SrIn2F6 (C2/c)
functional: hybrid DFT (HSE06)
calculated band gap: 3.9 eV

BaSr5S6 (C2/m)
functional: hybrid DFT (HSE06)
calculated band gap: 3.4 eV

RbOsO3 (P63/mmc)
functional: hybrid DFT (HSE06)
calculated band gap: 2.1 eV

LiPb2PaS5 (Cmc21)
functional: r²SCAN+rVV10
calculated band gap: 1.4 eV

Co3RhPt12 (P4/mmm)
functional: hybrid DFT (HSE06)
calculated band gap: 0.0 eV

La4IrAsSe2 (P2/m)
functional: r²SCAN+rVV10
calculated band gap: 0.0 eV

Ce4N2Te2Se (C2/m)
functional: r²SCAN+rVV10
calculated band gap: 0.0 eV

HfNiPt (P4/nmm)
functional: DFT (r2SCAN)
calculated band gap: 0.0 eV

K(NH3)2NH2 (C2221)
functional: hybrid DFT (HSE06)
calculated band gap: 4.0 eV

SrGa2O4 (I-42d)
functional: hybrid DFT (HSE06)
calculated band gap: 4.6 eV
experimental value: SrGa2O4 (phase not stated): optical gap 4.7 eV (optical absorption)

Na2In2GeS6 (Cc)
functional: hybrid DFT (HSE06)
calculated band gap: 3.4 eV
experimental value: band gap 3.17 eV (powder, 298 K, UV-vis diffuse reflectance)

Cs2Cu2Te3 (P-1)
functional: r²SCAN+rVV10
calculated band gap: 0.5 eV

K3TlBr4 (I4/mmm)
functional: hybrid DFT (HSE06)
calculated band gap: 4.0 eV

wolframite-type FeWO4
functional: GW (G0W0@r²SCAN)
calculated band gap: 1.1 eV

Cs2AgCrI6 (Fm-3m)
functional: r²SCAN+U+rVV10
calculated band gap: 0.7 eV

Y3Pt8In (R3m)
functional: DFT (r2SCAN)
calculated band gap: 0.0 eV